* NiCu(10-10) (space group P6_3/mmc, no. 194), 8.6 Å thick film: DFT-PBEsol electronic DOS in a window of about ±0.2 eV centered on the Fermi energy 1.076 states/eV per atom, spin polarization P close to the Fermi level -48.36 %, largest on-site spin moment 0.478 μB
* Sc4ZrN4 (space group I4/m, no. 87): HISS electronic DOS in a window of about ±0.2 eV centered on the Fermi energy 0.261 states/eV per atom
* YZn2Sn2(0 0 1) (space group Cmcm, no. 63), 4.3 Å thick film: DFT-PBEsol (remark: doubtful) electronic DOS in a window of about ±0.2 eV centered on the Fermi energy 0.664 states/eV per atom
* RuB(1 0 0) (space group Immm, no. 71), 4.3 Å thick film: DFT (r2SCAN) electronic DOS in a window of about ±0.2 eV centered on the Fermi energy 0.584 states/eV per atom
* Nb4N5(1 0 0) (space group I4/m, no. 87), 13.7 Å thick film: HISS+SOC electronic DOS in a window of about ±0.2 eV centered on the Fermi energy 0.213 states/eV per atom
* MgSc6Ir5 (space group Immm), (001) surface, 6.9 Å film: DFT-PBEsol electronic DOS in a window of about ±0.2 eV centered on the Fermi energy 0.779 states/eV per atom
* Fe3Al2B2(1 0 0) (space group Cmmm, no. 65), 4.3 Å thick film: DFT (r2SCAN) electronic DOS in a window of about ±0.2 eV centered on the Fermi energy 0.637 states/eV per atom, spin polarization P close to the Fermi level -44.32 %, largest on-site spin moment 2.923 μB
* AuZn2Ga (space group P4/mmm, no. 123): hybrid DFT (HSE06) electronic DOS in a window of about ±0.2 eV centered on the Fermi energy 0.218 states/eV per atom, Fermi velocity averaged over the Fermi surface 11.94 10⁵ m/s
* MoIr2, (001) film, film thickness ca. 11 Å, {0001} surface in the underlying hexagonal setting, Rh substitution at the outermost Ir positions: hybrid DFT (HSE06) electronic DOS in a window of about ±0.2 eV centered on the Fermi energy 0.727 states/eV per atom
* epsilon-Fe3Ge: DFT (r2SCAN) electronic DOS in a window of about ±0.2 eV centered on the Fermi energy 0.530 states/eV per atom, spin polarization P close to the Fermi level -12.49 %, largest on-site spin moment 2.485 μB; vs observed: ordered moment = 2 μB (hexagonal kagome, Mn3Sn type, for Fe)
* BaSr3Pd(1 0 0) (space group I4mm, no. 107), 12.1 Å thick film: BLYP electronic DOS in a window of about ±0.2 eV centered on the Fermi energy 0.585 states/eV per atom
* MnPt7Si2(1 0 0) (space group I4/mmm, no. 139), 5.9 Å thick film: DFT (LDA) (remark: not the ground state) electronic DOS in a window of about ±0.2 eV centered on the Fermi energy 0.623 states/eV per atom, spin polarization P close to the Fermi level 8.08 %, largest on-site spin moment 4.229 μB